Simulation summary

Experimentally, CsF (Fm-3m) has an electronic permittivity of 2.16 (293 K). DFT (r2SCAN) gives CsCl-type CsF (Pm-3m) an electronic permittivity of 2.53, a lowest optical vibration at Γ of 90 cm⁻¹, a highest vibration at Γ, with the longitudinal shift of 229 cm⁻¹ and a mean frequency of the polar vibrations of 90 cm⁻¹. DFT (r2SCAN) gives Cs$_2$LiGaF$_6$ (Fm$\bar{3}$m, #225) an electronic permittivity of 2.33, a lowest optical vibration at Γ of -73 cm⁻¹ and a highest vibration at Γ, with the longitudinal shift of 475 cm⁻¹. DFT (r2SCAN) predicts that Na$_3$Sc(BO$_3$)$_2$ (P$\bar{1}$, #2) has an electronic permittivity of 2.84, a lowest optical vibration of 110 cm⁻¹, a highest vibration at Γ, with the longitudinal shift of 1405 cm⁻¹ and a polar coupling factor 1/ε∞ − 1/ε0 of 0.248. DFT (r2SCAN) gives ScAlO3 (P63/mmc) an electronic permittivity of 3.76, a lowest optical vibration at Γ of 138 cm⁻¹ and a highest vibration at Γ, with the longitudinal shift of 810 cm⁻¹. DFT (r2SCAN) gives Tl$_4$Ta$_2$S$_{11}$ (P$\bar{1}$, #2) an electronic permittivity of 6.78. DFT (r2SCAN) gives Ra$_2$BaI$_3$F$_3$ (Cmme, #67) an electronic permittivity of 3.42, a lowest optical vibration of 43 cm⁻¹ and a top vibration frequency of 289 cm⁻¹. DFT (r2SCAN) predicts that BaHgO2 (R-3m) has an electronic permittivity of 3.43, a lowest optical vibration at Γ of 77 cm⁻¹ and a highest vibration at Γ, with the longitudinal shift of 706 cm⁻¹. DFT (r2SCAN) predicts that MgGaF$_5$ (C222$_1$, #20) has an electronic permittivity of 2.14. DFT (r2SCAN) predicts that SrNpN3 (Ibam) has an electronic permittivity of 12.14, a lowest optical vibration of -25 cm⁻¹ and a highest vibration at Γ, with the longitudinal shift of 862 cm⁻¹. hybrid DFT (HSE06) gives FeTiS (F-43m) an electronic permittivity of 16.82, a lowest optical vibration at Γ of 313 cm⁻¹, a highest vibration at Γ, with the longitudinal shift of 438 cm⁻¹, a mean Born charge of Fe of -6.24 e and a largest principal refractive index of 4.10. DFT (r2SCAN) predicts that calcite-type ScBO$_3$ (R$\bar{3}$c, #167) has an electronic permittivity of 3.63. DFT (r2SCAN) gives Cs$_2$TlInF$_6$ (Fm$\bar{3}$m, #225) an electronic permittivity of 2.52, a lowest optical vibration at Γ of -47 cm⁻¹ and a highest vibration at Γ, with the longitudinal shift of 498 cm⁻¹. DFT (r2SCAN) gives LiSbTe$_2$ (R$\bar{3}$m, #166) an electronic permittivity of 17.23. DFT (r2SCAN) predicts that KAg$_2$As (P4/nmm, #129) has an electronic permittivity of 8.02, a lowest optical vibration at Γ of 39 cm⁻¹ and a highest vibration at Γ, with the longitudinal shift of 234 cm⁻¹. DFT (r2SCAN) predicts that Tl6TeS2 (P31m) has an electronic permittivity of 12.91. DFT (r2SCAN) predicts that LuAlF$_6$ (Pca2$_1$, #29) has an electronic permittivity of 2.03, a lowest optical vibration at Γ of 33 cm⁻¹ and a highest vibration at Γ, with the longitudinal shift of 847 cm⁻¹. DFT (r2SCAN) gives HgSCN (Pnnm, #58) an electronic permittivity of 4.27, a lowest optical vibration at Γ of -23 cm⁻¹ and a highest vibration at Γ, with the longitudinal shift of 2132 cm⁻¹. DFT (r2SCAN) predicts that Ba$_2$TiSnO$_6$ (Fm$\bar{3}$m, #225) has an electronic permittivity of 4.87, a lowest optical vibration at Γ of 127 cm⁻¹, a highest vibration at Γ, with the longitudinal shift of 755 cm⁻¹ and a mean frequency of the polar vibrations of 219 cm⁻¹. DFT (r2SCAN) gives orthorhombic NaTaO$_3$ (Pnma, #62) an electronic permittivity of 4.75, a lowest optical vibration at Γ of 56 cm⁻¹, a highest vibration at Γ, with the longitudinal shift of 949 cm⁻¹ and a mean frequency of the polar vibrations of 73 cm⁻¹. DFT (r2SCAN) predicts that Ba$_2$SmTaO$_6$ (C2/m, #12) has an electronic permittivity of 4.31, a lowest optical vibration at Γ of 44 cm⁻¹, a highest vibration at Γ, with the longitudinal shift of 806 cm⁻¹ and a mean frequency of the polar vibrations of 130 cm⁻¹. DFT (r2SCAN) gives NaAuS$_2$ (P4/mbm, #127) an electronic permittivity of 7.02, a lowest optical vibration of -32 cm⁻¹ and a highest vibration at Γ, with the longitudinal shift of 352 cm⁻¹. DFT (r2SCAN) predicts that Nb$_2$TeO$_7$ (P2$_1$/c, #14) has an electronic permittivity of 5.48. DFT (r2SCAN) gives SrSnO$_3$ (R$\bar{3}$c, #167) an electronic permittivity of 3.96, a lowest optical vibration at Γ of -4 cm⁻¹, a highest vibration at Γ, with the longitudinal shift of 767 cm⁻¹ and a static birefringence of 1.77. DFT (r2SCAN) gives NaCaF$_3$ (R3c, #161) an electronic permittivity of 1.95.